manganese chromate (MnCrO4) (I41md, tetragonal) by r²SCAN -> largest atomic moment 2.53 μB, magnetisation 1.04 T, size of the spin polarisation at Fermi level 100 %; vs experiment: Mn0.5Cr0.5O2 (alloy, orthorhombically distorted rutile, CaCl2 type, Pnnm): saturation moment per atom = 0.107 μB
SnCe3 (Pm-3m, cubic) by GGA-PBE -> magnetic moment 0.72 μB per atom
TiTh2GeO8 (I-4m2, tetragonal) by PBEsol, at 300 K with vibrations -> volume at 300 K with vibrations by PBEsol 14.53 Å³ per atom
InW7Sc2 (P4/nmm, tetragonal) by GGA-PBE -> magnetic moment 0.00 μB per atom
Fe3Tl4Cl12 (I4/m, tetragonal) by r2SCAN+U+rVV10 -> volume 24.8 Å³ per atom
YLiSiO4 (Fdd2, orthorhombic) by r²SCAN -> calculated least direct gap 5.12 eV
FePd2Se2 (Ibam) by GGA-PBEsol -> largest atomic moment 0.71 μB, magnetisation 0.00 T, size of the spin polarisation at Fermi level 0.0 %, lead of parallel spins over the best other order -7 meV per magnetic atom
Ba3Tl4O5 (R3m, rhombohedral) by r2SCAN+rVV10 -> volume 21.6 Å³ per atom
KIr3Te6 (R-3), no spin by r2SCAN+rVV10 -> shear modulus 11.2 GPa, Young's modulus 29 GPa
Au2BaSe2 (C2/c, monoclinic) by HSE -> calculated least direct gap 2.35 eV
Ga2IrSc (Cmcm, orthorhombic) by r²SCAN -> shear modulus 37 GPa, Young's modulus 102 GPa
lithium tetraiodoaluminate (LiAlI4) (P-42c, tetragonal) by HSE -> calculated least direct gap 4.57 eV
CoNiF6 (P21/c, monoclinic) by r2SCAN+U -> volume 11.2 Å³ per atom
infinite-layer FeSrO2, double counting: following, kelvin: 600 by PBEsol+DMFT at 600 K, paramagnetic -> gap of the paramagnet by DMFT 1.1 eV, paramagnet's largest lasting local moment along one axis by DMFT 3.8 μB, largest instantaneous local moment along one axis by DMFT 3.85 μB
LiBaSb (P63/mmc) by r2SCAN+rVV10 -> volume 31.6 Å³ per atom; vs experiment: volume = 31.22 Å³/atom (293 K, diffraction)
KNiP (P4/nmm) by r2SCAN+rVV10 -> magnetic moment 0.00 μB per atom
Cu2TiH (P4/nmm, tetragonal) by r²SCAN -> density 6.94 g/cm³, energy above competing phases 61 meV/atom, cohesive energy 3.90 eV/atom, states at Fermi level 0.44 per eV per atom
Lu4Ir7Si6 (Im-3m) by r²SCAN -> density 13.53 g/cm³, energy above competing phases -1 meV/atom, cohesive energy 6.72 eV/atom, states at Fermi level 0.31 per eV per atom
Au2SmGe2 (I4/mmm, tetragonal) by the Hubbard-I limit (on PBEsol, with multiplets scaled to measurement) -> height of the empty 4f level above the Fermi level 0.51 eV, valence of the lanthanide in the Hubbard-I limit 3
ferric oxyhydroxide (FeO(OH)) (Pca21, orthorhombic) by r2SCAN+rVV10 -> magnetic moment 0.00 μB per atom
Li2SrI4 (I-42m) by r2SCAN+rVV10 -> formation energy -1.52 eV per atom
InPd5Se (P4/mmm, tetragonal) by r²SCAN -> bulk modulus 145 GPa
Cr3F7 (C2/m) by r2SCAN+U -> volume 13.6 Å³ per atom
B2PN (I-42d, tetragonal) by HSE -> calculated band gap 3.33 eV